DFT results

1. HfPtS3Se in Cm: r²SCAN+D3(BJ) a 6.273 Å, b-axis lattice constant 3.621 Å, c-axis length 11.31 Å, crystal density 7.094 g/cm3, average nearest-neighbor distance 2.487 Å, lattice parameter β (conventional cell) 90.06 °
2. ordered InP0.4As0.4Sb0.2 in Imm2: r2SCAN a 4.329 Å, b-axis lattice constant 21.67 Å, c-axis length 6.089 Å, crystal density 5.276 g/cm3, average nearest-neighbor distance 2.610 Å
3. cubic perovskite BaMoO3 in Pm-3m: r2SCAN a 4.039 Å, crystal density 7.090 g/cm3, average nearest-neighbor distance 2.187 Å [measured: a = 4.04 Å (perovskite type), density 7.08 g/cm³ (cubic perovskite, theoretical density)]
4. NbPS in Immm: r2SCAN a 3.490 Å, b-axis lattice constant 4.715 Å, c-axis length 11.92 Å, crystal density 5.281 g/cm3, average nearest-neighbor distance 2.476 Å [measured: a = 3.438, b = 4.725, c = 11.88 Å (diffraction, on the paper's own axes), density 5.29 g/cm³ (powder)]
5. ordered Mg0.5Zn0.5O in P-4m2: r2SCAN a 3.240 Å, c-axis length 4.498 Å, crystal density 4.280 g/cm3, average nearest-neighbor distance 1.968 Å
6. BaSrMgWO6 in F-43m: r2SCAN a 8.022 Å, crystal density 6.807 g/cm3, average nearest-neighbor distance 2.127 Å, shortest Mg–X distance (X in the first shell) 2.081 Å, longest center-to-vertex distance in the Mg coordination polyhedron 2.081 Å
7. Cs2TeCl4I2 in I4/mmm, at 4.5 GPa: r2SCAN a 7.550 Å, c-axis length 9.770 Å, crystal density 4.706 g/cm3, average nearest-neighbor distance 2.846 Å
8. BaSrPtGe in R3m: r2SCAN a 4.440 Å, c-axis length 25.62 Å, crystal density 5.611 g/cm3, average nearest-neighbor distance 2.920 Å
9. ordered GaP0.75As0.25 in P3m1, under biaxial strain of -0.5% in the (11-20) plane: r2SCAN a 3.868 Å, c-axis length 12.73 Å, crystal density 4.479 g/cm3, average nearest-neighbor distance 2.367 Å, shortest P–X distance (X in the first shell) 2.357 Å, longest center-to-vertex distance in the P coordination polyhedron 2.371 Å
10. BaTiAs2O8 in C2/m: HSE06 a 8.471 Å, b-axis lattice constant 5.441 Å, c-axis length 7.842 Å, crystal density 4.263 g/cm3, average nearest-neighbor distance 1.790 Å, lattice parameter β (conventional cell) 93.64 °
11. Al3P2As in P3m1, under biaxial strain of +0.75% in the (0001) plane: r2SCAN a 3.946 Å, c-axis length 9.561 Å, crystal density 2.805 g/cm3, average nearest-neighbor distance 2.386 Å, shortest Al–X distance (X in the first shell) 2.370 Å, longest center-to-vertex distance in the Al coordination polyhedron 2.454 Å
12. hexagonal Na3Sb in P63/mmc, at a pressure of 8 GPa: HSE06 a 4.949 Å, c-axis length 8.692 Å, crystal density 3.437 g/cm3, average nearest-neighbor distance 2.857 Å, shortest Sb–X distance (X in the first shell) 2.857 Å, longest center-to-vertex distance in the Sb coordination polyhedron 3.194 Å [measured: Na3Sb (Na3As type, P63/mmc) at ambient pressure: density 2.67 g/cm³; Na3Sb (hexagonal, P63/mmc) at ambient pressure: a = 5.366, c = 9.515 Å]